Q: What does PBEsol give for Pd₂CoNiO₄ (space group P2/m, #10) (uniaxial [001] strain of -1.5%)?
A: The longest distance from Pd to its first shell of neighbours is 1.965 Å and the mean transverse strain is 0.598 %.

Q: What does PET-OMat-S+D3(BJ) (machine-learned potential) give for Ta3NbSe16I2 (space group F222) (-2% uniaxial strain along [001])?
A: The energy relative to the unstrained cell is 2.148 meV/atom and the uniaxial stress, positive in tension is -1.380 GPa.

Q: What does PET-OMAD-S (machine-learned potential) give for NiAs-type NiBi (space group P63/mmc) (+1% uniaxial strain along [0001]) (remark: without LO-TO splitting)?
A: The top optical phonon is 201 cm⁻¹.

Task: estimate the HSE06 result for HgTe (space group P3₂21, #154) (+2.25% biaxial strain parallel to (0001), zero out-of-plane strain).
Answer: theoretical smallest direct gap 0.935 eV
When unstrained HgTe (F-43m) is measured, the band gap is 0 eV (a semimetal, at an unstated temperature).

Task: estimate the PBEsol result for ordered Ga₀.₇₅Al₀.₂₅As (space group P3m1, #156) (remark: without LO-TO splitting).
Answer: top optical phonon 364 cm⁻¹

Task: estimate the r2SCAN result for MgCoIr3O8 (space group P63mc).
Answer: largest spin moment on one atom 2.570 μB

Task: estimate the PBE result for PbSiGe₂ (space group P3m1, #156) (under an applied pressure of 1.5 GPa).
Answer: theoretical band gap 0.00 eV

Q: What does MACE-MPA-0+D3(BJ) (machine-learned potential) give for BiGa2N3 (space group P3m1) (remark: without LO-TO splitting)?
A: The top optical phonon is 665 cm⁻¹.

Q: What does revTPSS give for ZrSiO₄ (space group Ima2, #46) (remark: doubtful: it includes the strain energy of another functional's geometry)?
A: The energy of formation is -2.94 eV per atom.
In the lab, ZrSiO4 (zircon, I41/amd) shows a formation enthalpy of -2033.4 kJ/mol.

Task: estimate the LDA result for Ruddlesden–Popper Ba₃Sn₂O₇.
Answer: mean electron mass 0.35 electron masses

Task: estimate the PBEsol result for PbGe2Si3N8 (space group Pm).
Answer: volume 11.9 Å³ per atom

Task: estimate the PBEsol result for a free-standing 2D crystal of SnS (uniaxial Δa/a_0 = +3.2% at fixed transverse dimensions, with a the shortest lattice vector).
Answer: mean distance to the nearest neighbour 2.551 Å, height between the outermost atoms 2.765 Å, shortest distance from S to its first shell of neighbours 2.551 Å and longest distance from S to its first shell of neighbours 2.789 Å

Task: estimate the HSE06@PBE result for Sr₂ZrHfO₆ (space group Amm2, #38) (under an applied pressure of 2 GPa).
Answer: theoretical band gap 5.40 eV

Q: What does PBEsol give for AlLuO3 (space group P3m1)?
A: The energy of formation is -3.23 eV per atom.

Q: What does LDA give for CoNi₂Cu (space group Cmmm, #65)?
A: The energy of formation is 0.06 eV per atom.

Task: estimate the PBE0 result for NaNCO (space group R3m, #160) (uniaxial [0001] strain of +1.6%).
Answer: theoretical smallest direct gap 6.748 eV

Q: What does LDA give for AuCu3-type YSn3 (space group Pm-3m) (on the lattice of YPb3)?
A: The shear modulus (Hill average) is 12.52 GPa, the Young's modulus (Hill average) is 34.25 GPa, the elastic constant C11 is 51.82 GPa, the elastic constant C12 is 38.82 GPa, the elastic constant C44 is 19.38 GPa and the Poisson's ratio (Hill average) is 0.368.

Task: estimate the r2SCAN result for AlN (uniaxial [0001] strain of -0.8%).
Answer: hole mass (harmonic mean over directions) 0.693 m_e, energy relative to the unstrained cell 0.771 meV/atom and uniaxial stress, positive in tension -2.719 GPa

Task: estimate the LDA (VWN) result for 1T-Sc₂CCl₂.
Answer: theoretical smallest direct gap 1.033 eV

Task: estimate the vdW-DF-C09 result for BaCu₃Ru₄O₁₂ (space group Im3̄, #204).
Answer: density of states within about 0.4 eV of the Fermi level 0.794 states/eV per atom and largest spin moment on one atom 0.002 μB

Task: estimate the mBJ result for KNaSbNbO₆ (space group F4̄3m, #216) (+3% biaxial strain parallel to (110), zero out-of-plane strain).
Answer: theoretical smallest direct gap 2.393 eV

Q: What does EAM (force field) give for Fe₄Co₃Pt (space group Cmmm, #65) (uniaxial [010] strain of +2%)?
A: The energy relative to the unstrained cell is 1.350 meV/atom and the uniaxial stress, positive in tension is 1.873 GPa.

Q: What does SevenNet-l3i5 (machine-learned potential) give for LiFeS₂O₈ (space group C2/m, #12)?
A: The shear modulus (Hill average) is 22.80 GPa and the Young's modulus (Hill average) is 54.54 GPa.

Q: What does PBE give for Au₂BiAsO₈ (space group C2, #5)?
A: The density is 6.415 g/cm³, the mean distance to the nearest neighbour is 1.923 Å, the lattice constant a is 8.462 Å, the lattice constant b is 7.303 Å, the lattice constant c is 6.773 Å and the β of the conventional cell is 94.67 °.

Q: What does PBEsol give for HfW₂MoN₄ (space group P6̄m2, #187)?
A: The theoretical band gap is 0.00 eV.

Q: What does PBEsol give for ordered Mg₀.₅Zn₀.₅O (space group P3m1, #156) (P3m1 site ordering, fraction of unlike pairs = 33%)?
A: The volume is 11.8 Å³ per atom.

Task: estimate the MACE-MPA-0 (machine-learned potential) result for MgCdSn2O4 (space group Amm2) (remark: doubtful: it relaxed to a cell whose proportions differ from the given one's by over 8%).
Answer: lowest optical phonon at the zone centre (negative if imaginary) -40.18 cm⁻¹

Task: estimate the LDA result for a sheet of NbOSe.
Answer: density of states within about 0.2 eV of the Fermi level 1.171 states/eV per atom

Task: estimate the PBEsol result for BaPtSb (space group P-6m2).
Answer: lattice constant a 4.537 Å, lattice constant c 4.840 Å, density 8.743 g/cm³ and mean distance to the nearest neighbour 2.935 Å
Measurements on it find a = 4.535, c = 4.884 Å (ordered AlB2 type).

Task: estimate the LDA result for Co3In2S2 (space group R-3m).
Answer: density of states within about 0.2 eV of the Fermi level 0.737 states/eV per atom

Task: estimate the PBE+D3(BJ) result for Ga4SeS3 (space group P3m1) (+1.5% biaxial strain in the (0001) plane).
Answer: hole mass (harmonic mean over directions) 0.327 m_e, energy relative to the unstrained cell 3.454 meV/atom and mean in-plane stress, positive in tension 1.790 GPa

Task: estimate the PBE result for Pb₂Sn₂SeTe₃ (space group P4/mmm, #123).
Answer: lattice constant a 4.543 Å, lattice constant c 12.79 Å, density 7.007 g/cm³ and mean distance to the nearest neighbour 3.155 Å